Computed values

ZrNCl in R3̄m
functional: HSE
theoretical smallest direct gap: 3.207 eV
measured: smallest direct gap 3.4 eV (at an unstated temperature, by optical absorption)

LaAgOSe in I41md
functional: GGA-PBEsol
theoretical smallest direct gap: 1.123 eV